First-principles data

| Formula | Symmetry | Case | Method | Remark | Result | measured |
|---|---|---|---|---|---|---|
| InBSb2 | P-4m2 | -2% [100] uniaxial strain | AM05 | - | calculated bandgap energy 0.00 eV | - |
| HgZn4Te5 | R3m | - | DD-r²SCANH | - | calculated minimum direct band gap 1.430 eV | - |
| Pb2CdSnTe4 | P4mm | - | optB88-vdW | - | lowest zone-center optical phonon frequency (negative if imaginary) -48.88 cm-1 | - |
| Cs5HBr4 | C2/m | - | DFT (PBEsol) | - | formation energy per atom -1.55 eV atom⁻¹ | - |
| NaRhO2 | R3m | - | HSE06 hybrid DFT | - | calculated minimum direct band gap 3.222 eV | NaRhO2 (R-3m): band gap 1.8 eV (298 K, UV-vis diffuse reflectance) |
| Cd4MgHgSe5Te | Cm | - | LMBJ | - | calculated bandgap energy 1.54 eV | - |
| VFeCoZn | F-43m | - | SevenNet-l3i5 (machine-learned potential) | - | longitudinal wave speed cL in a polycrystal 5.892 km/s; transverse sound velocity vt of the polycrystalline aggregate 2.053 km/s; ΘD (elastic) 306.0 K | - |
| Cs2Cu2Cl2IBr | Amm2 | +4.5% strain along [001], no Poisson relaxation | PET-MAD-S 1.6 (machine-learned potential) | - | lowest zone-center optical phonon frequency (negative if imaginary) 37.04 cm-1 | - |
| Hg6SSe4Te | P3m1 | - | DFT (PBEsol) | metallic, and in good metals electrons carry most of the heat; the lattice part leaves out scattering by electrons, so may be too high | lowest zone-center optical phonon frequency (negative if imaginary) 15.01 cm-1; average κL at room temperature 0.515 W/m-K; in-plane (⊥ c) lattice thermal conductivity at room temperature 0.499 W/m-K; direction-averaged lattice contribution to the thermal conductivity at room temperature with every element isotopically pure 0.516 W/m-K | - |
| Pd4Se3S5 | P3m1 | - | rVV10 | - | cell volume per atom 19.3 A^3/atom | - |
| Li2BaTiO4 | I-42m | - | rigid-ion Morse (force field) | - | cell volume per atom 13.4 A^3/atom | - |
| 3R-WS2 | R3m | +4.5% biaxial strain in the (0001) plane, other dimensions held | HSE06+D3(BJ) | - | calculated minimum direct band gap 1.748 eV | unstrained WS2 (3R, R3m): smallest direct gap 2.06 eV (77 K, A exciton transition energy, exciton binding not added) |